Calculations on the (221) surface of SrRh (Pm-3m) with r2SCAN (remark: perhaps lowered by a distortion) yield a γ_surf of 0.59 J m⁻².
With r2SCAN+rVV10, we obtain for ZnSnP2 (P31m) a calculated band gap of 0.92 eV. Experiment gives ZnSnP2 (I-42d) a band gap of 1.69 eV (295 K, band-to-band photoluminescence).
With r2SCAN+rVV10, we obtain for In3Al3SiS8 (C2) a G of 21 GPa and a Young's modulus E of 53 GPa.
With r2SCAN, we obtain for Na₄Pt₆Ga₇ (Im3̄m) an average volume per atom of 16.9 Å³/atom.
With r2SCAN+rVV10, we obtain for Na2CdTe2 (Cmc21) a calculated band gap of 1.67 eV.
With r2SCAN, we obtain for Nb₄RuPt₃ (I4/mmm) an E_form of -0.58 eV per atom.
With r2SCAN, we obtain for RbGa4O(OH)3F8 (P1) (no spin) an average volume per atom of 13.1 Å³/atom.
Calculations on V₂SiO₄ (Fd3̄m) with r2SCAN+U yield a density ρ of 4.61 g/cm³ and a signed distance to the hull of all other phases (positive above) of -43 meV/atom.